DFT results

compound & space group & case & measured & functional & remark & result \\
\hline
orthorhombic HfNi₆Al & No. 38 & - & - & DFT (PBEsol) & - & density of states within about 0.4 eV of the Fermi level 0.858 states/eV per atom \\
C15 CaNi2 & Fd-3m & - & a = 7.251 Å (cubic Laves phase, powder, X-ray diffraction) & DFT (PBEsol) & - & density 5.927 g/cm³; mean distance to the nearest neighbour 2.642 Å; lattice constant a 7.067 Å; mean distance from the Ca site to its 16 nearest neighbours 2.962 Å \\
PdNi6In3Sn2 & P-3m1 & - & - & PBEsol+DMFT & - & largest lasting moment of a d shell in the paramagnet 0.074 μB; largest instantaneous moment of a d shell 0.947 μB; mass enhancement of the quasiparticles 1.296 \\
orthorhombic CaPdAu & No. 74 & - & - & DFT (PBEsol) & - & density 9.802 g/cm³; mean distance to the nearest neighbour 2.888 Å; lattice constant a 5.478 Å; lattice constant b 5.505 Å; lattice constant c 7.717 Å; mean distance from the Au site to its 6 nearest neighbours 2.738 Å \\
TaSe2 & R-3m & -1.6% biaxial strain in the (0001) plane & - & OFR2 & - & density of states within about 0.2 eV of the Fermi level 0.523 states/eV per atom; mean Fermi velocity 5.126 10⁵ m/s \\
orthorhombic ordered PbS₀.₂₅Se₀.₅Te₀.₂₅ & No. 74 & ordered Imma structure with 62% unlike-atom pairs & - & RS-DDH+SOC & doubtful: the k-mesh, or the interpolation on it, may be too coarse & calculated band gap 0.23 eV \\
CuPbMg2O4 & Pmm2 & - & - & r²SCAN+rVV10 & - & calculated band gap 0.31 eV \\
trigonal SiGe₈C₇ & No. 156 & - & - & GFN1-xTB (tight binding) & - & volume 14.5 Å³/atom \\
orthorhombic Co₅Ga₃ & No. 65 & - & - & rMS-RPBEl & doubtful: it includes the strain energy of another functional's geometry & energy of formation -0.23 eV/atom \\
MgLu2B6 & P63/mmc & - & - & DFT (PBEsol) & - & density of states within about 0.4 eV of the Fermi level 0.277 states/eV per atom; shear modulus (Hill average) 156.5 GPa; Young's modulus (Hill average) 361.2 GPa; highest zone-centre vibration of the computed cell 700.4 cm⁻¹; energy relative to the P6/mmm order with 67% unlike pairs 20.66 meV/atom; Poisson's ratio (Hill average) 0.154 \\
orthorhombic CrNiSi & No. 62 & 90° magnetic spiral & - & DFT (r2SCAN) & doubtful & energy relative to the parallel start 41.95 meV per Cr atom \\
tetragonal ordered Sn₀.₅Ge₀.₅S₀.₂₅Se₀.₇₅ & No. 139 & under 1 GPa & - & hybrid DFT (HSE06) & - & calculated band gap 0.00 eV \\